Computed values

When TiIrRhSn (I-4m2) is calculated with PBEsol, the mean atomic volume is 15 Å3/atom. When Ta2SiGe (P2/m) is calculated with PBEsol, the mean atomic volume is 16 Å3/atom. When Y2S2Se (Immm) is calculated with r2SCAN+D3(BJ), the mean atomic volume is 27 Å3/atom. When SiGeTe2I2 (P-1) is calculated with r2SCAN+D3(BJ), the mean atomic volume is 36 Å3/atom. When Ag2Ga2SeTe3 (C2) is calculated with HISS, the mean atomic volume is 29 Å3/atom. When Sc3Ni2Zn (P4/mmm) is calculated with MACE-MPA-0 (machine-learned potential), the mean atomic volume is 17 Å3/atom. We ran BEEF-vdW on Mn2Co3Tl (Cmmm) and found that its mean atomic volume is 13 Å3/atom. When TiPtAl2 (P4/mmm) is calculated with PBEsol, the mean atomic volume is 15 Å3/atom. When Ag2Cu3Al2 (C2/m) (-1% axial strain in the [001] direction) is calculated with r2SCAN, the mean atomic volume is 14 Å3/atom. We ran vdW-DF2 on lithium auride (P4/nmm) (superlattice, 2/2 stacking) (remark: doubtful: it relaxed to a cell whose proportions differ from the given one's by over 8%) and found that its mean atomic volume is 19 Å3/atom. Experiment gives Au3In (Pmmn) a volume of 17.98 Å³/atom (diffraction). When Au3In (P4/mmm) is calculated with r2SCAN, the mean atomic volume is 19 Å3/atom. We ran LDA on PtMnTe4 (P2/m) (remark: not the ground state; doubtful) and found that its mean atomic volume is 23 Å3/atom.